Calculated properties

Al2CaSb [P4/mmm] by r²SCAN+SOC → energy of formation -0.2 eV/atom
CdYCsSe3 [Cmcm] by PET-OMat-S (machine-learned potential) → energy of formation -1.4 eV/atom
In5CsS8 [C2/m] by HSE (remark: doubtful: it includes the strain energy of another functional's geometry) → energy of formation -0.8 eV/atom
Li2SnO3 [Cmc21] by MACE-MPA-0 (machine-learned potential) → energy of formation -1.9 eV/atom
ordered SrZr0.5Ti0.5O3 [P4mm] by MACE-MPA-0 (machine-learned potential) → energy of formation -3.3 eV/atom
Ga2Rh4CrAl [P4/mmm] by MS-PBEl (remark: doubtful: it includes the strain energy of another functional's geometry) → energy of formation -0.7 eV/atom
CaAl2ZrO6 [R32] by WC (remark: doubtful: it includes the strain energy of another functional's geometry) → energy of formation -3.3 eV/atom
RhCdCl6 [R-3] by GGA-PBEsol → energy of formation -0.7 eV/atom
Pt2Ge3 [P63/mmc] by GGA-PBEsol → energy of formation -0.4 eV/atom
MnTbSb2 [P4/nmm] by r²SCAN (remark: doubtful: the cell isn't fully relaxed) → energy of formation -0.8 eV/atom
CrS2 [P-3m1] by r²SCAN+rVV10 (remark: doubtful: it includes the strain energy of another functional's geometry) → energy of formation -0.8 eV/atom
PbBe2S3 [P-3m1] by MACE-MPA-0 (machine-learned potential) → energy of formation -0.4 eV/atom
Nb2Mg4O9 [P321], P321 order with 50% unlike pairs by r²SCAN → energy of formation -2.9 eV/atom; vs experimental value: Nb2Mg4O9 (P-3c1): formation enthalpy = -4424 kJ/mol, or -3.057 eV/atom (powder, DSC heat of reaction of MgO with Nb2O5)
Al4AgNiCo2 [Pmm2] by MACE-MPA-0 (machine-learned potential) → energy of formation -0.4 eV/atom
Ir6WNb [P-3m1] by GGA-PBEsol → energy of formation -0.5 eV/atom
Mo2Si [P-31m] by GGA-PBEsol → energy of formation 0.3 eV/atom
Mn6Si [R-3m] by SevenNet-l3i5 (machine-learned potential) → energy of formation -0.2 eV/atom
La2SbSe [Imma] by r²SCAN → energy of formation -1.9 eV/atom
U2Fe2Ga [P4/mbm] by rMS-RPBEl (remark: doubtful: it includes the strain energy of another functional's geometry) → energy of formation -0.1 eV/atom
Ni7Mn [Im-3m] by r²SCAN → energy of formation 0.0 eV/atom
CrCo2PdN [P4/mmm] by GGA-PBEsol → energy of formation -0.1 eV/atom
TeAsBr [P3m1] by PET-OMat-S+D3(BJ) (machine-learned potential) → energy of formation -0.4 eV/atom
ordered IrAsTe0.75Se0.25 [R3] by HSE → energy of formation -0.7 eV/atom
IrCu2Al4 [Cmmm] by PET-OMAD-S (machine-learned potential) → energy of formation -0.5 eV/atom